With LDA, we obtain for trigonal indium gallium antimonide In₂GaSb₃ (P3m1) a volume per atom of 32.0 Å^3/atom.
With PBEsol, we obtain for MgCdZn2O4 (I-42m) a volume per atom of 12.8 Å^3/atom.
With HSEsol, we obtain for Co2GaGe (Fm-3m) a volume per atom of 11.5 Å^3/atom.
With r2SCAN, we obtain for Ti4AuAsC2 (P-6m2) a volume per atom of 13.6 Å^3/atom.
Calculations on tetragonal In₃CuSb₂Te₂ (P4̄m2) with PBEsol yield a volume per atom of 32.1 Å^3/atom.
Calculations on cubic vanadium germanide VGe (P2₁3) with PET-MAD-S 1.6 (machine-learned potential) yield a volume per atom of 14.2 Å^3/atom.
With HISS+SOC, we obtain for monoclinic Mg-Sc-Pd compound Mg₂ScPd₂ (C2/m) (-0.8% axial strain in the [001] direction) (remark: doubtful: it relaxed to a cell whose proportions differ from the given one's by over 8%) a volume per atom of 17.7 Å^3/atom.
Calculations on trigonal hafnium zirconium tin telluride HfZrSnTe₆ (P3m1) with BEEF-vdW yield a volume per atom of 33.5 Å^3/atom.
With PBEsol+D3(BJ), we obtain for trigonal barium indium phosphide BaInP (P3m1) a volume per atom of 28.8 Å^3/atom.
With HSE06, we obtain for rhombohedral Pt-Ni compound PtNi₃ (R3̄m) a volume per atom of 12.6 Å^3/atom.
With PET-OMAD-S (machine-learned potential), we obtain for monoclinic SrSbN (P2₁/m) a volume per atom of 23.3 Å^3/atom.
With HISS, we obtain for In2Ga2NAs3 (Cm) a volume per atom of 21.4 Å^3/atom.
With LDA, we obtain for VCoSi (F-43m) (+1.6% biaxial strain in the (001) plane) a volume per atom of 12.8 Å^3/atom. Experiment gives unstrained VCoSi (Pnma) a volume of 12.23 Å³/atom (293 K, diffraction).
With optB88-vdW, we obtain for AlB2-type tungsten diboride a volume per atom of 9.0 Å^3/atom. As measured, it has a volume of 8.03 Å³/atom (diffraction).
With r2SCAN, we obtain for rhombohedral ordered In₀.₂Ga₀.₈As₀.₂Sb₀.₈ (R3m) a volume per atom of 28.9 Å^3/atom.
With EAM (force field), we obtain for monoclinic ordered W₀.₂₅Mo₀.₇₅ (C2/m) a volume per atom of 15.8 Å^3/atom.
Calculations on tetragonal calcium gold indium sulfide CaAu₂InS₄ (I4̄2m) with r²SCAN+D3(BJ) yield a volume per atom of 21.4 Å^3/atom.
With HSE06, we obtain for rhombohedral magnesium cadmium tin selenide MgCd₂Sn₂Se₅ (R3m) a volume per atom of 24.2 Å^3/atom.
With r2SCAN, we obtain for monoclinic ordered Au₂Sn₀.₅Si₀.₅S₃ (Cm) a volume per atom of 25.4 Å^3/atom.
With TM, we obtain for CoN (F-43m) (-4.5% uniaxial strain along [110]) a volume per atom of 9.3 Å^3/atom.
With PET-OMAD-S (machine-learned potential), we obtain for rhombohedral zinc gallium selenide Zn₃Ga₂Se₆ (R3) (-1% axial strain in the [0001] direction) a volume per atom of 23.2 Å^3/atom.
With vdW-DF2, we obtain for rhombohedral BiGeTe₂ (R3̄m) a volume per atom of 34.6 Å^3/atom.
Calculations on rhombohedral V-W compound VW₄ (R3̄m) with PBEsol yield a volume per atom of 15.1 Å^3/atom.
With r2SCAN, we obtain for orthorhombic ordered CdS₀.₇₅Se₀.₂₅ (Pmm2) a volume per atom of 26.2 Å^3/atom.